DFT results

BiGaTe2 (R-3m) | r2SCAN+rVV10 | volume per atom: 30.3 A^3/atom
Sc2Zn2Al (P4/mbm, No. 127) | r2SCAN | volume per atom: 18.4 A^3/atom
C6H13NO4 (P2/c, No. 13) | r2SCAN+rVV10 | volume per atom: 9.0 A^3/atom [measured: volume = 9.14 Å³/atom (220 K, diffraction)]
Pb3PoO4Br2 (Amm2, No. 38) | r2SCAN | volume per atom: 21.1 A^3/atom
K6HBr5 (C2/m, No. 12) | r2SCAN+rVV10 | volume per atom: 33.3 A^3/atom
Ca2PdZn3Ga4 (P-4m2, No. 115) | r2SCAN | volume per atom: 18.8 A^3/atom
Er3Ir4Ge13 (Pm-3n, No. 223) | r2SCAN | volume per atom: 17.9 A^3/atom
CaLa3Bi2 (P-4m2, No. 115) | r2SCAN+rVV10 | volume per atom: 34.1 A^3/atom
CHKN2 (monopotassium cyanamide) (P2_12_12_1, No. 19) | r2SCAN+rVV10 | volume per atom: 13.9 A^3/atom [measured: volume = 14.52 Å³/atom (diffraction)]
V6WRh (Cmmm, No. 65) | r2SCAN | volume per atom: 13.5 A^3/atom
La3Rh7Ge2 (R-3m) | r2SCAN | volume per atom: 18.2 A^3/atom
Ca3Ir4Si4 (Immm, No. 71) | r2SCAN | volume per atom: 18.5 A^3/atom [measured: Ca3Ir4Si4 (I-43m): volume = 18.55 Å³/atom (diffraction)]